Simulation summary

formula	space group	case	theory	remark	result	experimental value
α-Zr	P63/mmc	-	r2SCAN	-	volume per atom 23.5 Å³ per atom	volume 23.28 Å³/atom (diffraction)
MnAu3S4	I-42m	-	HSE06	doubtful	frequency of the highest optical mode at Γ in the computed cell 300.1 cm-1	-
Hf$_{2}$ZrAl$_{3}$	Cmmm	-	r2SCAN	-	volume per atom 18.8 Å³ per atom	-
BaCaAu2Ag2	P-3m1	-	PBEsol	-	ρ(300 K) 14.6 μΩ cm	-
thallium(I) sulfide	P-3m1	-	PBEsol	doubtful: it relaxed to a cell whose proportions differ from the given one's by over 8%; without LO-TO splitting	top zone-centre optical mode 164 cm-1	-
PtAlGe	F-43m	-	r2SCAN	without LO-TO splitting	top zone-centre optical mode 255 cm-1	-
Zr$_{2}$HfN	P6$_{3}$/mmc	-	PET-OMAD-S (machine-learned potential)	-	elastic stiffness coefficient c$_{44}$ 40.10 GPa; Voigt-Reuss-Hill Poisson ratio ν$_{VRH}$ 0.298; v$_{L}$ (polycrystal) 4.710 km/s; S-wave velocity of the polycrystalline material 2.526 km/s; Debye temperature derived from elastic moduli 324.1 K	-
L10 VRh	-	-	OFR2	-	mean density of states in a window of roughly ±0.2 eV centred on E$_{F}$ 1.071 states/eV per atom; average Fermi velocity 4.411 10⁵ m/s	-
RbNaAuSb	Ama2	-	r2SCAN+D4	-	hole effective mass (harmonic mean over directions) 0.624 m₀	-
Bi4Se3O4	Amm2	-	PBEsol	-	volume per atom 19.4 Å³ per atom	-
La$_{2}$Ni$_{2}$AsSb	Amm2	-	r2SCAN	-	mean density of states in a window of roughly ±0.4 eV centred on E$_{F}$ 0.506 states/eV per atom; frequency of the highest optical mode at Γ in the computed cell 250.9 cm-1	-
Ca$_{2}$ZnRu$_{2}$	C2/m	-	r2SCAN+rVV10	-	volume per atom 20.4 Å³ per atom	-
Si$_{2}$S$_{3}$O	C2	(010) in-plane biaxial strain of +1%	r2SCAN	without LO-TO splitting	top zone-centre optical mode 958 cm-1	-
Rb$_{2}$PdF$_{2}$I$_{2}$	Pmm2	-	PBEsol	without LO-TO splitting	top zone-centre optical mode 387 cm-1	-
Ba$_{2}$GaNbO$_{6}$	Fm-3m	-	PBEsol	-	bulk modulus B 167 GPa	-
MgTlBiCl$_{6}$	P312	-	RS-DDH	-	calculated E$_{g}$^dir 5.521 eV	-
Ti$_{6}$Ga$_{2}$C	Fm-3m	-	PBEsol	without LO-TO splitting	top zone-centre optical mode 643 cm-1	-
Ag$_{2}$ScF$_{5}$	Immm	at 6 gigapascals	rev-vdW-DF2	-	calculated E$_{g}$^dir 1.643 eV	-
RbScCdBr6	P312	-	r2SCAN	-	calculated E$_{g}$^dir 3.405 eV	-
Ta4SnC2As	P-6m2	-	MACE-MPA-0 (machine-learned potential)	-	arithmetic mean of the Voigt and Reuss shear moduli 101.4 GPa; Young's modulus (Voigt–Reuss–Hill average) 262.7 GPa; elastic stiffness coefficient c$_{11}$ 351.0 GPa; elastic stiffness coefficient c$_{12}$ 141.6 GPa; elastic stiffness coefficient c$_{13}$ 154.3 GPa; elastic stiffness coefficient c$_{33}$ 325.9 GPa	-
Ca$_{3}$W$_{2}$P$_{6}$	I4/mmm	-	r2SCAN	-	mean density of states in a window of roughly ±0.4 eV centred on E$_{F}$ 0.478 states/eV per atom	-
CdHgZn$_{2}$Se$_{4}$	P-42m	[110]–[001] shear strain: +4.5%	r2SCAN	-	wavenumber of the lowest-lying optical phonon at the Brillouin zone centre (negative if imaginary) 31.62 cm-1	-
TiAg3	P63/mmc	-	r2SCAN	-	magnetic moment per atom 0.41 μB per atom	-
RbNa$_{2}$Sc$_{3}$Se$_{6}$	Cm	-	rMS-RPBEl	-	volume per atom 26.2 Å³ per atom	-
In2Ga	C2/m	-	SG4	-	calculated bandgap 0.00 eV	-
MgThN$_{2}$	Pmmn	-	revTPSS	-	m$_{e}$* 0.32 m₀	-
hafnium disulfide	R-3m	-	r2SCAN+D3(BJ)-ATM	-	volume per atom 23.1 Å³ per atom	-
Mg$_{2}$CdZnO$_{4}$	P-4m2	uniaxial strain ∥ [001]: +0.5%	optPBE-vdW	-	volume per atom 13.4 Å³ per atom	-
Mg$_{2}$Si$_{2}$PSbAs$_{2}$	C2	ε$_{biax}$ = +3% in the (001) plane, all other strains zero	PBEsol+D3(BJ)	-	calculated bandgap 0.84 eV	-
InN	F-43m	+0.8% biaxial strain in the (001) plane	vdW-DF2	without LO-TO splitting	top zone-centre optical mode 405 cm-1	InN (F-43m): highest zone-centre phonon 457 cm⁻¹ (film, Raman scattering)
Mo$_{2}$SiGe$_{3}$	Cm	-	r2SCAN	-	E$_{form}$ -0.17 eV/atom	-
LaGaAl3	Fmm2	-	HISS	-	volume per atom 20.6 Å³ per atom	-